crystal, symmetry, method, PBEsol volume at 300 K including vibrational effects [A^3/atom], experiment
BaRh4Sb12, Im-3, "PBEsol, at 300 K with vibrations", 24.15, -
Y2PaNH4, R3m, "PBEsol, at 300 K with vibrations", 12.31, -
rock-salt NdP, -, "PBEsol, at 300 K with vibrations", 24.86, volume = 24.72 Å³/atom (diffraction)
AlB2-type LuB2, P6/mmm, "PBEsol, at 300 K with vibrations", 10.98, volume = 11.26 Å³/atom (diffraction)
LiIr2Ge, #225, "PBEsol, at 300 K with vibrations", 12.76, -
Cu6P2S, Immm, "PBEsol, at 300 K with vibrations", 13.69, -
Y2AlSi2, #71, "PBEsol, at 300 K with vibrations", 20.07, volume = 20.17 Å³/atom (diffraction)
LaPdGe2, #63, "PBEsol, at 300 K with vibrations", 20.81, -